Simulation summary

1. wilkmanite (Ni3Se4) (space group C2/m): LDA mean atomic volume 16 Å³/atom; vs experiment: volume = 16.79 Å³/atom (diffraction)